[OFR2] ScZn2 (P6/mmm): electronic density of states near the Fermi level (within about 0.2 eV) = 0.641 states/eV per atom, average band velocity magnitude at EF = 5.007 10⁵ m/s
[DFT-PBEsol] Zr2CdC (P63/mmc), on the lattice of Zr2InC: electronic density of states near the Fermi level (within about 0.2 eV) = 0.730 states/eV per atom
[DFT (r2SCAN)] MgAu2Al (P63/mmc): electronic density of states near the Fermi level (within about 0.2 eV) = 0.199 states/eV per atom
[DFT-PBEsol] La6In2NO (Fm-3m), on the lattice of La6Al2NO (remark: doubtful): electronic density of states near the Fermi level (within about 0.2 eV) = 0.530 states/eV per atom
[HISS] MoNi4 (I4/m), -1.5% biaxial strain in the (001) plane: electronic density of states near the Fermi level (within about 0.2 eV) = 0.572 states/eV per atom, strain energy Es = 4.237 meV/atom, direction-averaged in-plane stress σip (positive for tension) = -4.202 GPa
[hybrid DFT (HSE06)] AsCu5 (No. 65): electronic density of states near the Fermi level (within about 0.2 eV) = 0.239 states/eV per atom
[DFT (LDA)] CuPZn (No. 189): electronic density of states near the Fermi level (within about 0.2 eV) = 0.302 states/eV per atom
[r2SCAN+rVV10] AlCo2Ta (No. 225), -2.25% biaxial strain in the (001) plane, other dimensions held: electronic density of states near the Fermi level (within about 0.2 eV) = 0.202 states/eV per atom, average band velocity magnitude at EF = 4.865 10⁵ m/s, spin polarisation of the electronic states near the Fermi level = 100 %, max. atomic spin moment ms = 1.129 μB, strain energy Es = 21.46 meV/atom, direction-averaged in-plane stress σip (positive for tension) = -12.45 GPa; vs observed: unstrained AlCo2Ta (Fm-3m): ordered moment = 0.75 μB (for Co)
[DFT (r2SCAN)] Ca2PdPt (No. 225): electronic density of states near the Fermi level (within about 0.2 eV) = 0.225 states/eV per atom, modulus of rigidity (Hill average) = 24.18 GPa, Young's modulus (Voigt–Reuss–Hill average) = 65.15 GPa, c11 = 90.21 GPa, c12 = 61.50 GPa, c44 = 34.29 GPa
[hybrid DFT (HSE06)] orthorhombic PtSi (No. 62), +1% uniaxial strain along [001]: electronic density of states near the Fermi level (within about 0.2 eV) = 0.181 states/eV per atom, strain energy Es = 0.808 meV/atom, longitudinal stress in uniaxial tension (+) or compression (−) = 1.909 GPa
[LDA (VWN)] AgCd4LaMg (No. 123): electronic density of states near the Fermi level (within about 0.2 eV) = 0.754 states/eV per atom
[BEEF-vdW] D022 Al3Ta (No. 139), -1% biaxial strain in the (001) plane: electronic density of states near the Fermi level (within about 0.2 eV) = 0.170 states/eV per atom, average band velocity magnitude at EF = 3.331 10⁵ m/s, strain energy Es = 3.436 meV/atom, direction-averaged in-plane stress σip (positive for tension) = -3.456 GPa
[HISS] MgScPt (Cmcm): electronic density of states near the Fermi level (within about 0.2 eV) = 0.475 states/eV per atom
[r2SCAN+rVV10] V3S2 (I4/mmm): electronic density of states near the Fermi level (within about 0.2 eV) = 0.666 states/eV per atom
[hybrid DFT (HSE06)] SSnTe (No. 12), -0.8% biaxial strain in the (100) plane: electronic density of states near the Fermi level (within about 0.2 eV) = 0.130 states/eV per atom
[r2SCAN+SOC] CTiZr2 (No. 187): electronic density of states near the Fermi level (within about 0.2 eV) = 0.577 states/eV per atom
[vdW-DF-C09] Al6NbTa (No. 123) (remark: doubtful: the average over energy may be far from the value at the Fermi level itself, and can even change the other way): electronic density of states near the Fermi level (within about 0.2 eV) = 0.142 states/eV per atom
[HSE12] HfSc2Te4 (No. 65): electronic density of states near the Fermi level (within about 0.2 eV) = 0.395 states/eV per atom
[DFT (LDA)] PtRu (No. 123): electronic density of states near the Fermi level (within about 0.2 eV) = 1.333 states/eV per atom, average band velocity magnitude at EF = 5.017 10⁵ m/s
[WC] Al6CuIrTi (No. 99): electronic density of states near the Fermi level (within about 0.2 eV) = 0.405 states/eV per atom
[AM05] SrCaAl (P4/nmm): electronic density of states near the Fermi level (within about 0.2 eV) = 1.006 states/eV per atom
[DFT (r2SCAN)] Ge2LaNiSi (No. 107): electronic density of states near the Fermi level (within about 0.2 eV) = 0.231 states/eV per atom, polarization-averaged intraband plasma energy = 4.676 eV, basal-plane Drude plasma energy ħω_p = 5.403 eV, bare c-axis plasma frequency ωp,c = 2.686 eV, direction-averaged ρλ = 19.75 10⁻¹⁶ Ω m², resistivity–mean free path product in the basal plane = 15.32 10⁻¹⁶ Ω m²
[DFT (r2SCAN)] BaCaCu4Si4 (No. 65): electronic density of states near the Fermi level (within about 0.2 eV) = 0.358 states/eV per atom
[DFT (r2SCAN)] MgTaCu2 (P4/mmm): electronic density of states near the Fermi level (within about 0.2 eV) = 0.577 states/eV per atom, average band velocity magnitude at EF = 5.897 10⁵ m/s
[WC] L12 Pt3Sn (No. 221), -1% biaxial strain in the (001) plane: electronic density of states near the Fermi level (within about 0.2 eV) = 0.305 states/eV per atom, average band velocity magnitude at EF = 3.141 10⁵ m/s
[HSE12s] Y3Hg2Ga (P4/mmm): electronic density of states near the Fermi level (within about 0.2 eV) = 0.563 states/eV per atom
[optB86b-vdW] Mo3TaV2 (No. 65): electronic density of states near the Fermi level (within about 0.2 eV) = 0.661 states/eV per atom
[DFT-PBEsol] AuGaLaZn2 (No. 107): electronic density of states near the Fermi level (within about 0.2 eV) = 0.507 states/eV per atom, modulus of rigidity (Hill average) = 32.35 GPa, Young's modulus (Voigt–Reuss–Hill average) = 86.76 GPa, c11 = 143.6 GPa, c12 = 47.58 GPa, c13 = 79.47 GPa
[DFT (r2SCAN)] CdLa2Si (No. 225): electronic density of states near the Fermi level (within about 0.2 eV) = 0.647 states/eV per atom, average band velocity magnitude at EF = 3.812 10⁵ m/s, polarization-averaged intraband plasma energy = 3.664 eV, direction-averaged ρλ = 20.43 10⁻¹⁶ Ω m²
[WC] CuHfSc4 (No. 123): electronic density of states near the Fermi level (within about 0.2 eV) = 1.283 states/eV per atom
[mBEEF] Ag2PS4 (I-42m): electronic density of states near the Fermi level (within about 0.2 eV) = 0.485 states/eV per atom
[DFT (r2SCAN)] GaNi2V (No. 123): electronic density of states near the Fermi level (within about 0.2 eV) = 0.917 states/eV per atom, average band velocity magnitude at EF = 3.203 10⁵ m/s, polarization-averaged intraband plasma energy = 5.525 eV, basal-plane Drude plasma energy ħω_p = 5.427 eV, bare c-axis plasma frequency ωp,c = 5.715 eV, direction-averaged ρλ = 6.916 10⁻¹⁶ Ω m²